Calculated properties

GdFeO3-type BiRhO3(011) by r2SCAN+rVV10 → surface energy 1.16 J/m2
FePt2 (No. 139) by r2SCAN+rVV10 → theoretical energy band gap 0.00 eV
ZnAlSbTe (No. 25) by r2SCAN with independent particles and HSE06's gap, at long wavelengths → Δn(ω→0) in the IPA 0.042, independent-particle refractive index in the long-wavelength limit 2.99
Er2NiSn6 (No. 65) by anisotropic Eliashberg theory in r2SCAN → Tc (anisotropic Eliashberg, r2SCAN) 0.0 K
Sc5Ti3N8 (No. 166) by r²SCAN → phonon-limited resistivity along the most conductive direction at room temperature 15.57 μΩ cm
Hf2NbC3 (No. 71) by r²SCAN → shear modulus μ 208 GPa, elastic modulus (E) 496 GPa
AgCuZnGeTe4 (No. 82) by HSE06 with spin-orbit coupling where it matters, over all directions → electron effective mass 0.18 m0
Ga2SiSe (I-42d) by QSGW → minimum vertical gap Eg,dir in qsGW 2.20 eV
Sc2GeTe (R-3m) by r2SCAN+rVV10 → cell volume per atom 23.1 Å³ per atom
Al5As3Se3 (Pmm2), carriers: holes by HSE (remark: or more) → mh* in the heaviest direction (HSE06) 50 m0
PrPd4Ag (No. 123), spin-orbit: if heavy by r²SCAN → phonon-limited resistivity at room temperature along the most conductive direction (r2SCAN, with any spin-orbit correction) 17.60 μΩ cm, ratio of worst-direction to best-direction resistivity in r2SCAN, after any SOC correction 1.64, ρph(77 K) from Ziman's formula (r2SCAN, with any SOC correction) 3.94 μΩ cm, temperature coefficient of the phonon-limited resistivity at room temperature 0.348 % per K, Drude relaxation time at room temperature (r2SCAN, with any spin-orbit correction) 20.1 fs, unscreened free-carrier plasma energy (r2SCAN meta-GGA, any SOC correction included) 3.47 eV
BaTe2O6 (Cmcm) by r²SCAN → formation energy from the elements -1.68 eV/atom
Na3LaO3 (No. 221) by r2SCAN with the gap of HSE06, with independent particles → largest principal value of the long-wavelength refractive index n∞ 1.77, WDD single-effective-oscillator energy Eo 7.3 eV
Pt3Pb2Te2 (No. 166) by r²SCAN → shear modulus μ 9 GPa, elastic modulus (E) 25 GPa
Ta8Ir(211) (No. 139) by r2SCAN+rVV10 → surface energy 3.27 J/m2
NaInGeSe4 (No. 82) by G₀W₀@r2SCAN, before the exciton → theoretical QP gap Eg (G₀W₀, no e–h interaction) 3.11 eV
GaSnBi(001) (No. 107) by r2SCAN+rVV10 → surface energy 0.44 J/m2
chalcopyrite AgInTe2 by HSE06+D3 → formation energy from the elements -0.30 eV/atom; vs measured: formation enthalpy -115 kJ/mol (at 298 K, by electromotive force measurements)
Tc2MnSi (No. 225) by r²SCAN → mass per unit volume 8.96 g cm⁻³, decomposition energy ΔEd (compound minus competing phases) -100 meV/atom, cohesive energy Ec 5.53 eV/atom, total density of states (TDOS) at EF 0.47 per eV per atom
Lu2MgS4 (No. 227) by r²SCAN → theoretical minimum direct energy gap 2.33 eV
Y2MgTe4 (Fd-3m) by DD-RSH-CAM with spin-orbit coupling → theoretical energy band gap 1.31 eV
Ta4Nb4Re (No. 139) by r²SCAN → formation energy from the elements -0.13 eV/atom
RbKSn2O3(0001) (No. 166) by r2SCAN+rVV10 → VBM depth below vacuum 2.81 eV
kesterite Ag2ZnGeS4 (I-4) by an optimally tuned hybrid (PBE-based) → tuned percentage of short-range HF exchange 27.3 %, WF spread Ω for the orbital used to tune the hybrid 2.18 Å²
MgVO3 (No. 63) by HSE06, on the structure from r2SCAN, of the electrons alone, at long wavelengths → optical birefringence 0.148, refr. index 1.729
MgZn2N2 (No. 164) by HSE → theoretical energy band gap 1.45 eV
Fe14CoAl (Cmmm) by r²SCAN → formation energy from the elements -0.08 eV/atom
RbK2TbV2O8 (P-3m1), (0001) surface by r2SCAN+rVV10 (remark: may be polar) → surface energy 0.90 J/m2
Re2C(20-23) (No. 194) by r²SCAN → surface energy 3.95 J/m2
Sc3GeTe2 (R-3m), (01-15) surface by r²SCAN → vacuum work function 3.16 eV
Zr2Se3 (No. 12) by r²SCAN → rms Fermi velocity 4.90 10⁵ m/s
ottemannite Sn2S3 by HSE06 with spin-orbit coupling where it matters, at 300 K → density of states effective mass of holes calculated with the HSE06 hybrid functional 1.48 m0, n-type DOS effective mass md* at the HSE06 level 2.63 m0